Within PBEsol, ordered Mg0.75Zn0.25O (Pm-3m) (at 5 gigapascals) is found to have a theoretical band gap of 2.35 eV.
Within BEEF-vdW, MgSiPAs (I212121) is found to have an electron effective mass of 0.36 electron masses.
Ag2GeTe2Se (Cmc21) was studied in r2SCAN+rVV10, where its formation energy equals -0.08 eV per atom.
Within vdW-DF3-opt1, LiAgB2Se4 (I-4) is found to have a volume of 18.1 Å³ per atom.
Ga3P2Sb (I-4m2) (at 6 gigapascals) was studied in N12, where its volume equals 20.9 Å³ per atom.
Within HSE06, ordered Cs0.5Rb0.5SrAs (P4mm) is found to have a formation energy of -0.89 eV per atom.
ZnY4Se7 (zinc yttrium selenide) (Cm) was studied in r²SCAN, where its electron effective mass equals 0.57 electron masses.
Within PET-OMat-S (machine-learned potential), the Au-Mg compound AuMg5 (P-62m) is found to have a formation energy of -0.22 eV per atom.
the Nb-Ni-Co compound NbNiCo4 (F-43m) was studied in HSE06, where its density of states within about 0.2 eV of the Fermi level equals 0.587 states/eV per atom, its spin polarisation near the Fermi level equals -54.80 % and its largest spin moment on one atom equals 2.115 μB.
Y6C3Se2S (C2/m) (at 3 GPa) was studied in r2SCAN+SOC, where its volume equals 19.3 Å³ per atom.
Within PBEsol, ilmenite-type ZnSiO3 (R-3) ([1-100] axis strained uniaxially by -1.5%) is found to have a volume of 8.9 Å³ per atom. In experiments on unstrained ZnSiO3 (C2/c), the volume is 11.05 Å³/atom (diffraction).
SrAuP (P-6m2) was studied in vdW-DF-cx (remark: doubtful: it includes the strain energy of another functional's geometry), where its formation energy equals -0.94 eV per atom.
Within r²SCAN, Si2N2O (Cmc21) is found to have a volume of 11.9 Å³ per atom. Experiment gives it a volume of 11.82 Å³/atom (diffraction).
ordered LuW0.5Mo0.5 (P4mm) (same cell size and shape as Sc2WMo) was studied in r²SCAN, where its resistivity times mean free path, ρλ (in the basal plane) equals 12.27 10⁻¹⁶ Ω m² and its resistivity times mean free path, ρλ (along c) equals 16.19 10⁻¹⁶ Ω m².
Within PBEsol, CsGaCdBr6 (cesium gallium cadmium bromide) (P312) (remark: doubtful) is found to have a hole mass (harmonic mean over directions) of 1.917 m_e.
Within r²SCAN, TaRhNi2 (I4/mmm) is found to have a formation energy of -0.40 eV per atom.
RbCsAg3AuAs2 (Cm) was studied in HISS+SOC, where its theoretical smallest direct gap equals 1.524 eV and its hole mass (harmonic mean over directions) equals 0.437 m_e.
Pt2Cu (I4/mmm) was studied in r²SCAN, where its resistivity times mean free path, ρλ (in the basal plane) equals 5.272 10⁻¹⁶ Ω m² and its resistivity times mean free path, ρλ (along c) equals 7.938 10⁻¹⁶ Ω m².
Within PET-OMAD-S (machine-learned potential), CdSnSb2 (I-42d) is found to have a volume of 34.2 Å³ per atom.
Within r²SCAN, Ba2CN2Cl2 (C2/m) is found to have a formation energy of -1.86 eV per atom.
Pb3SrO4 (Cmmm) was studied in HISS (remark: doubtful), where its electron effective mass equals 0.17 electron masses.
LaW2Si2C (P4/mmm) was studied in HSE06 (remark: without LO-TO splitting), where its highest zone-center phonon equals 609 cm⁻¹.
AsSBr (P21/m) was studied in RPA@r2SCAN, where its formation energy equals -0.36 eV per atom.
Within PET-MAD-S 1.6 (machine-learned potential), Sr2AuP (strontium gold phosphide) (Fm-3m) is found to have a shear modulus (Hill average) of 28.33 GPa, a Young's modulus (Hill average) of 70.82 GPa, an elastic constant C11 of 110.7 GPa, an elastic constant C12 of 15.48 GPa, an elastic constant C44 of 19.74 GPa and a Poisson's ratio (Hill average) of 0.250.